Ru4SiPd (P-6m2) / r2SCAN meta-GGA / net magnetization: 0.53 μB/atom
WMo2Re2S10, atomically thin sheet, biaxial strain ε∥ = +3.6% / DFT (PBE) / mean nearest-neighbour distance: 2.415 Å / thickness excluding van der Waals radii: 3.105 Å / minimum first-shell distance around Re: 2.377 Å / longest Re–neighbour distance in the first coordination sphere: 2.516 Å
Cs6CoZnCl10 (I-42m) / PET-OMat-S (machine-learned potential) / atomic volume: 36.6 Å³/atom
B2 OsSi / r2SCAN meta-GGA / atomic volume: 12.7 Å³/atom; vs expt.: OsSi (P213): volume = 13.22 Å³/atom (diffraction)
Ag3Au2InSn2 (Pm) / DFT (PBEsol) / formation energy from the elements: -0.09 eV per atom
berlinite AlPO4 (P3_121) / DFT-LDA / electron effective mass m*: 0.51 m0
Mo2Ag2Cu (I4mm) / DFT (PBE) (remark: without LO-TO splitting) / highest-frequency Γ mode without LO–TO splitting: 216 cm-1
Hg5S4Se (I-4m2) / DFT (PBEsol) / C44: 22.99 GPa / Poisson's ratio (Voigt–Reuss–Hill average): 0.380 / isotropic aggregate VP: 3.198 km/s / transverse sound velocity vt of the polycrystalline aggregate: 1.408 km/s / θD^el: 159.4 K
GaCu2InO4 (P-3m1) / DFT (PBEsol) / calculated energy gap: 0.22 eV
ZnSnO3 (R32), at 2.5 GPa / DFT (PBEsol) (remark: doubtful) / static dielectric constant κ: 14.2
Si2GeSn (P3m1), +1.5% equibiaxial strain in (0001) / DFT (PBE) / lattice strain perpendicular to the (0001) planes: -0.433 %
CdSbSnBr (Pmmn), under uniaxial strain of -1.5% in the [010] direction / DFT (PBEsol) / longest Cd–neighbour distance in the first coordination sphere: 2.987 Å / average lateral strain: 0.558 %